Computed values

## O1 Rb2 Se2 Zn2 (C2/m)
r2SCAN results
distance from oxygen to the closest atom in its first coordination shell: 1.889 Å
distance from O to its farthest first-shell neighbor: 1.889 Å

## aluminium (Al), [001]–[110] shear strain: +1.12%
HSE12s results
mean density of states in a window of roughly ±0.2 eV centred on E$_{F}$: 0.351 states/eV per atom
Fermi-surface average of v$_{F}$: 15.82 10⁵ m/s

## NbRu2Al (Fm-3m), +1.5% uniaxial strain along [111]
HISS results
lowest ω$_{opt}$(Γ) (< 0 if imaginary): 213.1 cm-1

## Ga1 In4 P3 Sb2 (Imm2)
HSE06 results
electron effective mass: 0.05 m_0

## Al1 Mg2 Na1 S4 (I-42m), (100) biaxial strain, ε = -1.2%
PBEsol results
remark: without LO-TO splitting
top zone-centre optical mode: 445 cm-1

## Ti$_{2}$InC MAX phase, -2.25% uniaxial deformation along [0001]
PET-OMat-S (machine-learned potential) results
remark: without LO-TO splitting
top zone-centre optical mode: 634 cm-1

## ilmenite-type calcium metastannate, -2% uniaxial deformation along [11-20]
HSE06 results
unit cell dimension c: 15.40 Å
ρ: 5.177 g/cc
mean NN distance: 2.089 Å
distance from calcium to the closest atom in its first coordination shell: 2.276 Å
distance from Ca to its farthest first-shell neighbor: 2.490 Å
mean transverse strain ε$_{trans}$: 0.704 %
measured: unstrained CaSnO3 (R-3): a = 5.487, c = 15.287 Å (diffraction); unstrained CaSnO3 (perovskite type, Pnma): density 5.572 g/cm³ (X-ray cell volume)

## Ba2Zn2AsSbF2 (P4mm), -1.5% uniaxial strain along [100], other dimensions held
PBE0-1/3 results
theoretical E$_{g}$: 1.67 eV